First-principles data

1. CFI-type SiO2 at 455 K and 4 bar: PBE-D3(BJ) framework energy relative to the quartz phase 9.08 kJ/mol per T
2. Mg2AlO5B (#10): r²SCAN E_ST(h⁺) 1.29 eV, depth of the in-gap state of the self-trapped hole 2.93 eV
3. mertieite (Pd8Sb3), hydrogen in an interstitial position (H_i): r²SCAN H binding energy (one added atom) -0.39 eV, volume change on inserting one H atom 4.6 Å3, change in total magnetic moment of the cell on adding one H atom 0.00 μ_B
4. Si: silicon with 2 B added and 4 Si removed, in charge state −1, structure f3adf7: r²SCAN energy change from the start -3.93 eV
5. TbRh2Si2 (I4/mmm): r²SCAN crystallographic density D_x 8.59 g cm⁻³, E_hull (compound itself excluded from the hull) -99 meV atom⁻¹, density of states at the Fermi level 0.44 per eV per atom
6. YTlSe2 (#166): r2SCAN+rVV10 formation energy per atom -1.61 eV/atom
7. gallium-doped silicon grown at 700 °C with a dopant concentration of 10^20 cm⁻³: r2SCAN (remark: an upper limit) log10 of the compensating charge concentration in cm⁻³ 12
8. TiN: the TiN(001) surface with 1 Cl and 2 H added, and 1 N removed, structure 0fa30d: r²SCAN energy change from the start -0.73 eV
9. PdLaGe3 (#107): r²SCAN average volume per atom 20.3 Å³/atom
10. Be4Sr3N4Te (#125): r²SCAN crystallographic density D_x 4.41 g cm⁻³, E_hull (compound itself excluded from the hull) 28 meV atom⁻¹, E_coh 4.83 eV/atom
11. monoclinic SiAs (C2/m): HSE06+D3 theoretical E_g 1.17 eV; vs observed: band gap 1.45 eV (powder, diffuse reflectance)
12. Os(0001) with an overlayer of platinum, held at −1% strain and 150 °C: PBE ε_d − E_F -2.82 eV, minimum exchange energy with the second layer 0.80 eV, adsorption energy per adsorbed CO -1.42 eV, M–CO stretching frequency of atop CO 481 cm⁻¹, C-O stretch freq. (CO, top site) 2072 cm⁻¹
13. Al2O3: α-Al2O3 with 1 Hf, 2 O and 1 H added, and 1 Al removed, in charge state +2, structure 185eae: r²SCAN energy change from the start -1.22 eV
14. NiSmGe (#109): r²SCAN (remark: 4f moments left out) net spin moment 0.00 Bohr magnetons per atom
15. Σ5(210) symmetric tilt grain boundary of Au doped with Y: GGA-PBE grain boundary energy 0.007 J/m², interfacial separation energy 1.57 J/m², GB segregation energy -0.909 eV per solute, segregation energy of the least strongly bound solute atom -0.909 eV
16. Hg2GeO4 (#70): r2SCAN+rVV10 crystallographic density D_x 8.90 g cm⁻³, E_hull (compound itself excluded from the hull) 18 meV atom⁻¹, E_coh 3.47 eV/atom
17. BeIr5Sc2B2 (#127): r²SCAN crystallographic density D_x 14.16 g cm⁻³, E_hull (compound itself excluded from the hull) -51 meV atom⁻¹, E_coh 6.87 eV/atom, density of states at the Fermi level 0.30 per eV per atom
18. A15 RhNb3, (100)-oriented surface: GGA-PBE E_surf 2.47 J/m²
19. NpAsSe (#11): r²SCAN crystallographic density D_x 9.15 g cm⁻³, E_hull (compound itself excluded from the hull) -92 meV atom⁻¹, E_coh 4.76 eV/atom, density of states at the Fermi level 0.06 per eV per atom
20. HgPtBa (#129), (111)-oriented surface: r²SCAN work function 3.05 eV
21. Li3SbSe4 (#215): r2SCAN+rVV10 crystallographic density D_x 3.12 g cm⁻³, E_hull (compound itself excluded from the hull) 97 meV atom⁻¹, E_coh 3.10 eV/atom
22. AlH3 (#227): HSE theoretical E_g 4.32 eV; vs observed: AlH3 (R-3c): optical gap 3.72 eV (powder, UV-vis diffuse reflectance absorption edge)
23. B-type CoSi2 contact to 3 × 10²⁰ cm⁻³ doped Si: LDA interfacial separation energy 3.24 J/m², depth of the electron chemical potential in the slab's own bands 0.00 eV, log₁₀ ρ_c,n -9.02 Ω cm², log10 specific contact resistivity, p-type -9.08 Ω cm²
24. VNdO4 (#180): r²SCAN (remark: 4f moments left out) net spin moment 0.00 Bohr magnetons per atom
25. BaTh3Cu2Ge4 (R-3m), (0001) surface, another cut: r²SCAN E_surf 1.12 J/m²
26. Ga3Pt2 (#164): r²SCAN formation energy per atom -0.64 eV/atom
27. Ni2MgAc2 (#127): r²SCAN crystallographic density D_x 7.92 g cm⁻³, E_hull (compound itself excluded from the hull) 27 meV atom⁻¹, E_coh 3.78 eV/atom, density of states at the Fermi level 0.65 per eV per atom
28. Ir2CsGe2 (#139), (001)-oriented surface, another cut: r²SCAN E_surf 0.54 J/m²
29. GaInPSb on InAs at −0.8% strain, cation first, with P–Ga pairs: GGA-PBEsol absolute strain in the barrier layer 0.861 %
30. VIrSb (F-43m): r²SCAN crystallographic density D_x 10.74 g cm⁻³, E_hull (compound itself excluded from the hull) 71 meV atom⁻¹, E_coh 5.21 eV/atom, density of states at the Fermi level 0.51 per eV per atom
31. B2 AuCd (Pm-3m), (110) surface: r²SCAN E_surf 0.78 J/m²
32. GdMg2 (P63/mmc): r²SCAN average volume per atom 26.6 Å³/atom; vs observed: GdMg2 (Fd-3m): volume 26.04 Å³/atom (diffraction)